Calculated properties

With r2SCAN+SOC, we obtain for SrLaAg$_2$Si$_2$ (P-3m1) a V/N of 24.4 Å³ per atom.
With r2SCAN, we obtain for In5N2P2As (R3m) a V/N of 21.9 Å³ per atom.
Calculations on Zr$_4$Nb$_4$SiGe$_3$ (I4mm) with r2SCAN+SOC yield a V/N of 18.6 Å³ per atom.
With BLYP, we obtain for Sc2RuCd2 (I4/mmm) (remark: doubtful: it relaxed to a cell whose proportions differ from the given one's by over 8%) a V/N of 21.4 Å³ per atom.
Calculations on Ga3Al2AsSb4 (R3m) with r2SCAN yield a V/N of 27.9 Å³ per atom.
Calculations on Ba$_3$SrCaO$_5$ (Cm) with r2SCAN yield a V/N of 19.0 Å³ per atom.
With PBEsol, we obtain for SnZnS$_2$ (P-3m1) a V/N of 19.7 Å³ per atom.
Calculations on NbTaB2 (Pmc21) with PBEsol yield a V/N of 11.2 Å³ per atom.
Calculations on HfFe$_5$ (F-43m) (uniaxial [110] strain of +1.2%) with r2SCAN yield a V/N of 13.4 Å³ per atom.
In the lab, Ba2CdS3 (Pnma) shows a volume of 27.77 Å³/atom (diffraction). Calculations on Ba$_2$CdS$_3$ (Immm) with r2SCAN yield a V/N of 28.7 Å³ per atom.
With mBEEF, we obtain for Rh$_5$Zn (P4/mmm) (under biaxial strain of +2.4% in the (001) plane) a V/N of 13.8 Å³ per atom.
Calculations on YTlSe$_2$ (P6$_3$/mmc) (under biaxial strain of -2% in the (0001) plane) with PET-OMat-S (machine-learned potential) yield a V/N of 28.8 Å³ per atom.
With AM05, we obtain for ordered Sn$_{0.4}$Si$_{0.6}$ (Cm) a V/N of 25.5 Å³ per atom.
Calculations on TiRu$_2$ (Cmcm) with PBEsol yield a V/N of 14.1 Å³ per atom.
Calculations on Ru$_2$AgCu$_3$ (Amm2) (under 6 GPa) with BEEF-vdW yield a V/N of 13.6 Å³ per atom.
Measurements on LiRuGa2 (Fm-3m) find a volume of 14.03 Å³/atom (diffraction). With PET-OMat-S (machine-learned potential), we obtain for LiRuGa$_2$ (Fm-3m) a V/N of 14.0 Å³ per atom.
When unstrained SnTe (Fm-3m) is measured, the volume is 31.45 Å³/atom (diffraction). With rVV10, we obtain for SnTe (R-3m) (under biaxial strain of +0.75% in the (0001) plane) a V/N of 35.3 Å³ per atom.
Calculations on BaAlAs$_2$O$_8$ (P-3m1) with r2SCAN yield a V/N of 14.8 Å³ per atom.
As measured, TiO2 (P42/mnm) has a volume of 10.40 Å³/atom (diffraction). With PBEsol, we obtain for hollandite TiO$_2$ a V/N of 12.7 Å³ per atom.
With PBEsol, we obtain for ZrHf$_2$Ru (P4mm) a V/N of 19.1 Å³ per atom.
Calculations on Ir$_2$Pt (Immm) with SevenNet-l3i5 (machine-learned potential) yield a V/N of 15.0 Å³ per atom.
With PBEsol, we obtain for Y$_2$LuAlO$_6$ (R-3) (under biaxial strain of +1% in the (10-10) plane) a V/N of 12.2 Å³ per atom.
With MACE-MPA-0 (machine-learned potential), we obtain for Co$_2$NiAl (P4/mmm) (under 12 GPa) (remark: doubtful: it relaxed to a cell whose proportions differ from the given one's by over 8%) a V/N of 10.7 Å³ per atom.
Calculations on MgHgGe2As4 (I-4) (+1.2% uniaxial strain along [001]) with PET-OMAD-S (machine-learned potential) yield a V/N of 24.9 Å³ per atom.
With HSE06, we obtain for CaLaNb$_2$O$_6$ (R32) a V/N of 12.7 Å³ per atom.
Calculations on Ga$_3$AlAs$_2$Bi$_2$ (Cmm2) with vdW-DF-cx yield a V/N of 27.3 Å³ per atom.
With r2SCAN, we obtain for MoGaB$_4$ (P6/mmm) a V/N of 9.5 Å³ per atom.
Calculations on TiSnS3Se (Pm) with r2SCAN+D3(BJ) yield a V/N of 22.1 Å³ per atom.
With MS-PBEl, we obtain for RbF$_2$ (I4/mmm) (uniaxial [100] strain of +3%) a V/N of 21.8 Å³ per atom.
With HSE06, we obtain for Ba$_2$IrO$_4$ (I4/mmm) (uniaxial [110] strain of -1%) a V/N of 15.1 Å³ per atom.
Calculations on SnB$_2$TiO$_6$ (R-3) (under biaxial strain of +1.6% in the (11-20) plane) with PBEsol yield a V/N of 11.3 Å³ per atom.
Calculations on B$_3$P$_2$Sb (Imm2) (uniaxial [100] strain of +1.2%) with r2SCAN yield a V/N of 13.6 Å³ per atom.